compound	symmetry	case	theory	remark	result	experimental value
Zr3Mo3Bi2	R32	-3% biaxial strain in the (0001) plane	WC	doubtful	density of states within about 0.2 eV of the Fermi energy 0.579 states/eV per atom	-
1T-HfSe2	P-3m1	-	GW (G0W0@PBE)	-	calculated energy gap 0.9 eV	band gap = 1.13 eV (n-type)
ordered InAs₀.₂Sb₀.₈	P4/mmm	-	GGA-PBE	-	V/N 27 A^3/atom	-
PtLi₂Sb	F4̄3m	-	PET-OMAD-S (machine-learned potential)	-	incompressibility 84 GPa	-
ordered Cd₀.₇₅Zn₀.₂₅S	P4̄3m	at 4.5 GPa	GGA-PBE	-	calculated energy gap 1.6 eV	-
ordered Ga₀.₅Al₀.₅Sb	P4̄m2	at 2 GPa	HSE06@PBE	-	calculated energy gap 1.0 eV	-
orthorhombic barium fluoride	Pnma	-	r²SCAN	-	V/N 18 A^3/atom	BaF2 (Fm-3m): volume = 19.86 Å³/atom (diffraction)
VHfSe₄	Pc	-	SCAN	-	density of states within about 0.4 eV of the Fermi energy 0.256 states/eV per atom; spin polarization P close to the Fermi level 65.83 %; highest spin moment of any atom 1.631 μB	-
SnSi₅Ge₆	C2	-	GFN1-xTB (tight binding)	-	polycrystalline longitudinal sound velocity 5.527 km/s; transverse elastic wave velocity in the polycrystal 2.983 km/s; elastic Debye temperature θD 344.9 K	-
Cr₂MoTi	Fm3̄m	-	PET-OMat-S (machine-learned potential)	-	V/N 14 A^3/atom	-
InSc₂YN₄	I4̄m2	-	HSEsol	-	calculated minimum direct band gap 1.792 eV	-
4H-silicon carbide	-	+1.6% strain applied along the [11̄00] axis	non-SCC DFTB (tight binding)	without LO-TO splitting	highest phonon wavenumber at q = 0 (without LO–TO splitting) 791 1/cm	unstrained SiC (3-layer polytype, F-43m): highest zone-centre phonon = 795 cm⁻¹ (Raman)